## ordered Zr0.5Ti0.5O2 in I-4m2, (001) biaxial strain, ε = +4.5%
GLLB-SC results
calculated smallest direct gap: 4.300 eV
observed: unstrained Zr0.5Ti0.5O2 (alloy, Pbcn): band gap 3.65 eV (diffuse reflectance at room temperature)

## rhombohedral barium titanium oxide, under uniaxial strain of +2% in the [0001] direction
PBE results
mean transverse strain: -0.148 %

## TiTa2Nb2N5 in R3m
PBE results
lattice constant a: 3.097 Å
lattice constant c: 38.16 Å
density: 10.46 g/cm³
mean distance to the nearest neighbour: 2.179 Å
shortest distance from N to its first shell of neighbours: 2.127 Å
longest distance from N to its first shell of neighbours: 2.229 Å

## Rh5B4 in P6_3/mmc, under an applied pressure of 20 GPa
PET-OMat-S (machine-learned potential) results
volume: 10.2 Å³ per atom
observed: Rh5B4 (P63/mmc) at ambient pressure: volume 10.72 Å³/atom (diffraction)

## Ge2SiN4 in Cc, (001) biaxial strain, ε = -1%
PBE+D3(BJ) results
remark: doubtful
hole mass (harmonic mean over directions): 1.387 m_e

## Y3Sc2InN6 in Cm, (010) biaxial strain, ε_∥ = -2.25%, ε_⊥ = 0
PET-OMat-S (machine-learned potential) results
energy relative to the unstrained cell: 17.98 meV/atom
mean in-plane stress, positive in tension: -9.979 GPa

## CsPbClI2 in Pmmm
PBE results
longest distance from Pb to its first shell of neighbours: 2.830 Å

## Mn2CuAgIn8 in P422
PBE results
density of states within about 0.4 eV of the Fermi level: 0.500 states/eV per atom
largest spin moment on one atom: 3.144 μB